Simulation summary

AM05 predicts that Pt2GeSi (space group Pmc2_1) (remark: doubtful: it includes the strain energy of another functional's geometry) has a formation energy of -0.6 eV per atom.
PET-OMAD-S (machine-learned potential) gives In3Cd5 (space group P3m1) a formation energy of 0.0 eV per atom.
Experiment gives GaSb (F-43m) a formation enthalpy of -41.9 kJ/mol. LDA predicts that gallium(III) antimonide (GaSb) has a formation energy of -0.1 eV per atom.
LDA predicts that Ag8S3O (space group F-43m) has a formation energy of 0.1 eV per atom.
PBEsol predicts that PbHfSi4N8 (space group R3m) (remark: doubtful) has a formation energy of -0.6 eV per atom.
LDA gives Sb2NbAsO10 (space group Amm2) a formation energy of -1.6 eV per atom.
PBE+D3(BJ) gives an atomically thin sheet of Ga4TeSe3 (space group P2/m) (1 monolayer) a formation energy of -0.4 eV per atom.
PET-OMAD-S (machine-learned potential) gives a sheet of SnSb2Te4 (space group R-3m) (1 layer) (remark: doubtful: it includes the strain energy of another functional's geometry) a formation energy of -0.1 eV per atom.
PBE gives Na2CuTiS4 (space group P-6m2) a formation energy of -0.8 eV per atom.
PBE+D3(BJ) predicts that an atomically thin sheet of GaInSSe (space group P3m1) (1 monolayer) has a formation energy of -0.5 eV per atom.
PBEsol gives Cd3MgSSeTe2 (space group Pmm2) a formation energy of -0.6 eV per atom.
revTPSS predicts that Mn3Co3AsP2 (space group P-62m) (remark: doubtful: it includes the strain energy of another functional's geometry) has a formation energy of -0.5 eV per atom.
PBE+D3 gives Al4P3As (space group R3m) (remark: doubtful: it includes the strain energy of another functional's geometry) a formation energy of -0.6 eV per atom.
r²SCAN gives Cs2Pb2I5Br (space group I4/mmm) a formation energy of -1.4 eV per atom.
In the lab, HfO2 (phase not stated) shows a formation enthalpy of -1140 kJ/mol (298 K). PBEsol predicts that hafnium(IV) oxide (HfO2) (space group Pbca) has a formation energy of -3.6 eV per atom.
LDA gives VZr6Te2 (space group P-62m) a formation energy of -0.5 eV per atom.
MACE-MPA-0+D3(BJ) (machine-learned potential) predicts that SnSiO4 (space group I41md) has a formation energy of -2.3 eV per atom.
PBEsol+D3(BJ) predicts that a sheet of Hg3AsSe3SI (space group P63mc) (1 layer) (remark: doubtful: it includes the strain energy of another functional's geometry) has a formation energy of 0.0 eV per atom.
MACE-MPA-0 (machine-learned potential) gives Nb2PbSrO6 (space group Fm-3m) a formation energy of -2.5 eV per atom.
In the lab, W2B (I4/mcm) shows a formation enthalpy of -87 kJ/mol (single crystal). PET-MAD-S 1.6 (machine-learned potential) predicts that tungsten hemiboride (W2B) (space group I4/mcm) has a formation energy of -0.3 eV per atom.
PET-OMat-S (machine-learned potential) gives Ta2AsP (space group Imm2) a formation energy of -0.7 eV per atom.
PET-OMat-S (machine-learned potential) predicts that CsRb3Ga4S8 (space group C2) has a formation energy of -1.0 eV per atom.
WC gives Ga3AsSb2 (space group Imm2) (remark: doubtful: it includes the strain energy of another functional's geometry) a formation energy of -0.2 eV per atom.
PET-MAD-S 1.6 (machine-learned potential) predicts that TaHfSi (space group Amm2) has a formation energy of -0.3 eV per atom.
As measured, Ti2Ag (I4/mmm) has a formation enthalpy of -6.901 kJ/mol (powder, direct synthesis calorimetry). PBE predicts that Ti2Ag (space group I4/mmm) has a formation energy of -0.1 eV per atom.
PBEsol gives MoTi3Hf2N6 (space group Cm) a formation energy of -1.7 eV per atom.
PBE predicts that PbGe5 (space group C2/m) has a formation energy of 0.1 eV per atom.
PBEsol predicts that an atomically thin sheet of As2SeS2 (remark: doubtful: it includes the strain energy of another functional's geometry) has a formation energy of -0.1 eV per atom.
Experiment gives AlF3 (R-3c) a formation enthalpy of -1504 kJ/mol (298 K). PBE gives alpha-AlF3 (space group R-3c) a formation energy of -3.5 eV per atom.
PET-MAD-S 1.6 (machine-learned potential) gives wurtzite SiGe (space group P63mc) a formation energy of 0.0 eV per atom.
PBEsol gives sulvanite-type copper tantalum sulfide a formation energy of -0.6 eV per atom.
LDA predicts that NiPt2CoSi2 (space group R3m) (remark: doubtful: it includes the strain energy of another functional's geometry) has a formation energy of -0.5 eV per atom.